First-principles data

monoclinic ordered InP0.5Sb0.5 (C2/m, monoclinic) / DFT-HSE06 (remark: without LO-TO splitting) / maximum zone-center phonon frequency (no LO-TO splitting): 180 1/cm
monoclinic NbOI2 (C2, monoclinic) / HSE06+D3(BJ) / volume: 25.7 Å3/atom
cubic Nb6InSn (Pm-3, cubic), uniaxial [001] strain of +2% / OFR2 / density of states N(E) averaged over approximately E_F ± 0.2 eV: 1.417 states/eV per atom
tetragonal Zn2SnSiAs4 (I-42m, tetragonal), -0.8% (001) biaxial strain / DFT-r2SCAN / volume: 23.0 Å3/atom
Cu3AgIn (Cm), at 20 GPa / PBEsol+SOC / density of states N(E) averaged over approximately E_F ± 0.2 eV: 0.268 states/eV per atom
monoclinic Zr2CrMn2Fe (C2/m, monoclinic) / r2SCAN+rVV10 (remark: doubtful) / density of states N(E) averaged over approximately E_F ± 0.2 eV: 0.652 states/eV per atom / spin polarisation in the vicinity of the Fermi level: 35.19 % / maximum local spin moment: 3.055 μB
Si6GeC5 (P31m), +1.5% shear strain between [1-100] and [0001] / DFT-PBEsol / strain energy per atom: 0.945 meV/atom / shear stress: 1.722 GPa
fluorite CaF2 / DFT-PBEsol (remark: without LO-TO splitting) / maximum zone-center phonon frequency (no LO-TO splitting): 319 1/cm [experiment: highest zone-centre phonon = 323 cm⁻¹ (fluorite, single crystal, 300 K, Raman spectroscopy)]
monoclinic CuAg2C3N3Se3 (Cm, monoclinic) / DFT-PBEsol / compression modulus: 35 GPa
tetragonal Ga2CO (P-4m2, tetragonal) / PBE0-1/3 / calculated E_g: 3.02 eV
orthorhombic InGa5NPAs4 (Pmm2, orthorhombic) / MACE-MPA-0 (machine-learned potential) / Θ_D (elastic): 310.8 K
Ti6Al2N (Fm-3m) / DFT-r2SCAN / density of states N(E) averaged over approximately E_F ± 0.2 eV: 1.263 states/eV per atom
Cu3N (Pm-3m) / MACE-MPA-0 (machine-learned potential) / lowest q = 0 optical phonon frequency ν_opt (minus sign if imaginary): 88.77 1/cm
monoclinic BeZn3Se2STe (Cm, monoclinic) / PET-MAD-S 1.6 (machine-learned potential) / compression modulus: 62 GPa
Mg2GeO4 (Imma), at 16 GPa / DFT (LDA) / calculated direct band gap: 3.504 eV [experiment: Mg2GeO4 (spinel, Fd-3m): optical gap = 5.1 eV (film, spectroscopic ellipsometry)]
tetragonal CdSnO2 (I-42d, tetragonal), cell parameters taken from CdZnO2 / DFT-r2SCAN / lowest q = 0 optical phonon frequency ν_opt (minus sign if imaginary): -234.4 1/cm
tetragonal Ti3WAl2 (P4/mmm, tetragonal) / TPSS / density of states N(E) averaged over approximately E_F ± 0.4 eV: 0.720 states/eV per atom
hexagonal Zr4N2SbS (P-6m2, hexagonal) / SevenNet-0 (machine-learned potential) (remark: without LO-TO splitting) / maximum zone-center phonon frequency (no LO-TO splitting): 363 1/cm
B19 WIr / vdW-DF2 / density of states N(E) averaged over approximately E_F ± 0.2 eV: 0.712 states/eV per atom / ⟨v_F⟩: 5.302 10⁵ m/s
monoclinic Ba2P2O7 (C2/m, monoclinic) / DFT-r2SCAN / volume: 16.7 Å3/atom [experiment: Ba2P2O7 (Pnma): volume = 16.33 Å³/atom (298 K, diffraction)]
rhombohedral Hg4SSeTe2 (R3m, rhombohedral), cell parameters taken from Cd4SSeTe2 / MACE-MPA-0 (machine-learned potential) (remark: without LO-TO splitting) / maximum zone-center phonon frequency (no LO-TO splitting): 221 1/cm
trigonal Sn2O (P-3m1, trigonal) / LAK (remark: doubtful: it relaxed to a cell whose proportions differ from the given one's by over 8%) / E_f: -0.37 eV per atom
tetragonal ScTiAg (P4/nmm, tetragonal) / DFT-PBEsol / density of states N(E) averaged over approximately E_F ± 0.2 eV: 1.031 states/eV per atom / Hill-averaged shear modulus G_H: 38.54 GPa / isotropic Young's modulus in the Voigt–Reuss–Hill (VRH) scheme: 101.8 GPa / stiffness matrix element C11: 139.6 GPa / stiffness matrix element C12: 51.60 GPa / stiffness matrix element C13: 86.52 GPa
MgCdZnO3 (P-3m1) / DFT-PBEsol (remark: without LO-TO splitting) / maximum zone-center phonon frequency (no LO-TO splitting): 587 1/cm